An atomically thin sheet of NbTe2 (niobium(IV) telluride) was studied in GGA-PBE, where its work function equals 4.64 eV.
ZnSnO3 (R32) (started as R32) was studied in revPBE, where its theoretical min. direct gap equals 1.366 eV. In experiments on ZnSnO3 (R-3), the optical gap is 3.7 eV (at an unstated temperature, by optical absorption).
TiPBr (P-6m2) (+0.75% biaxial strain in the (0001) plane) was studied in r2SCAN+rVV10, where its volume equals 23.4 Å³ per atom.
LaTaO4 (Cmc21) (-1.2% biaxial strain in the (001) plane) was studied in GGA-PBE, where its theoretical min. direct gap equals 3.652 eV.
Within GGA-PBEsol, HfZrGeSiO8 (I-4) (-2.4% [001] uniaxial strain) is found to have a theoretical VBM–CBM gap of 4.35 eV.
Within GGA-PBE, Ca2SeTe (R-3m) is found to have a theoretical VBM–CBM gap of 1.57 eV.
Within GGA-PBEsol, In4Al2P5Sb (Cm) is found to have an E_form of -0.22 eV atom⁻¹.
CrVO4 (chromium(III) vanadate) (P-421m) was studied in GGA-PBE, where its theoretical VBM–CBM gap equals 0.00 eV. In experiments on CrVO4 (Cmcm), the optical gap is 2.62 eV (from a Tauc plot for direct transitions, at room temperature, by optical absorption, on a pressed polycrystalline pellet).
Mn6IrPt (P-6m2) was studied in GGA-PBE, where its bulk elastic modulus equals 281 GPa.
delafossite AgTaN2 (R-3m) was studied in TPSS, where its harmonic average of the effective mass of holes over crystal directions equals 0.330 m_0.
Within revPBE+D3(BJ), Ca3BaO (Pm-3m) is found to have a bulk elastic modulus of 26 GPa.
Within GGA-PBE, InGa3As2Sb2 (Pm) ([001]–[010] shear strain: +3.38%) is found to have an energy relative to the unstrained structure of 3.067 meV per atom and a stress in shear of 1.015 GPa.
Re2SSe3 (P-6m2) was studied in DFT-LDA (remark: doubtful: it includes the strain energy of another functional's geometry), where its E_form equals -0.22 eV atom⁻¹.
Within GFN1-xTB (tight binding), β-gallium sesquioxide (C2/m) is found to have a volume of 11.2 Å³ per atom. In the lab, Ga2O3 (C2/m) shows a volume of 10.44 Å³/atom (273 K, diffraction).
InS (P63/mmc) was studied in PBE+D3(BJ), where its bulk elastic modulus equals 31 GPa.
Ba3ZrSn2O9 (P4/mmm) ((001)-plane biaxial strain: +2.4%) was studied in GGA-PBE, where its energy relative to the unstrained structure equals 13.88 meV per atom and its ⟨σ_∥⟩ (tension positive) equals 6.236 GPa.
GaAs (gallium monoarsenide) ((001)-plane biaxial strain: +1.5%) was studied in revPBE, where its volume equals 24.9 Å³ per atom. When unstrained GaAs (F-43m) is measured, the volume is 22.59 Å³/atom (diffraction).
Within HSE06@PBE, Li2AuF5 (Cmcm) is found to have a theoretical min. direct gap of 3.304 eV.
YTaO4 (C2/m) was studied in r2SCAN meta-GGA, where its theoretical VBM–CBM gap equals 4.23 eV. As measured, YTaO4 (phase not stated) has an optical gap of 5.0 eV (luminescence excitation spectrum).
AlSb (aluminium antimonide) ((111)-plane biaxial strain: +1.5%) was studied in PBE0, where its theoretical VBM–CBM gap equals 2.21 eV. Measurements on unstrained AlSb (F-43m) find a band gap of 1.62 eV (300 K).
Within r2SCAN+rVV10, InAl2Sb3 (P3m1) (remark: doubtful) is found to have a density of states within about 0.2 eV of the Fermi energy of 0.465 states/eV per atom.
Ti2ZrS3Se3 (P3m1) was studied in PBE+D3(BJ), where its theoretical VBM–CBM gap equals 0.00 eV.
Within DFT-LDA, wurtzite AlP (P63mc) (-3.6% biaxial strain in the (11-20) plane) is found to have a volume of 19.2 Å³ per atom.
Within GGA-PBEsol, Ni6Ge2P (P-62m) (P = 6 GPa) is found to have a density of states within about 0.2 eV of the Fermi energy of 0.216 states/eV per atom.
TiWO5 (Amm2) was studied in MACE-MPA-0 (machine-learned potential) (remark: without LO-TO splitting), where its highest phonon wavenumber at q = 0 (without LO–TO splitting) equals 799 cm⁻¹.
TiOF (R-3m) (-1% biaxial strain in the (0001) plane) was studied in GGA-PBEsol, where its lattice parameter along the a axis equals 3.413 Å, its unit-cell parameter c equals 17.61 Å, its theoretical density equals 4.649 g/cm^3, its average nearest-neighbor distance equals 2.088 Å, its shortest bond length from O to its first coordination sphere equals 2.025 Å and its maximum first-shell bond length around oxygen equals 2.033 Å. Experiment gives unstrained TiOF (rutile, P42/mnm) a density of 4.22 g/cm³ (X-ray density, X-ray cell).
Mg5HgS6 (P3m1) was studied in DFT-LDA, where its volume equals 22.8 Å³ per atom.
Within DFT-LDA, MgSnCSe (R3m) is found to have a bulk elastic modulus of 52 GPa.
Within r2SCAN+rVV10, Al2B4N5As (Cm) (remark: doubtful: the cells may differ in a second way, such as a distortion that only some of them made, so their differences needn't come from the stated change) is found to have a theoretical density of 3.603 g/cm^3, an average nearest-neighbor distance of 1.603 Å, a lattice parameter along the a axis of 11.77 Å, a unit-cell edge length b of 2.661 Å, a unit-cell parameter c of 8.531 Å and a conventional-cell β of 123.3 deg.
Within vdW-DF, ZrSnS3Se (P3m1) (+1.5% uniaxial strain along [1-100], other dimensions held) (remark: doubtful) is found to have a conduction-band effective mass of 0.47 m_0.
NaLiMn2S4 (Pm) ((001)-plane biaxial strain: -3%) was studied in MACE-MPA-0 (machine-learned potential), where its energy relative to the unstrained structure equals 8.573 meV per atom and its ⟨σ_∥⟩ (tension positive) equals -2.067 GPa.
Within GGA-PBE, In2GaAlS6 (R3) is found to have a volume of 20.5 Å³ per atom.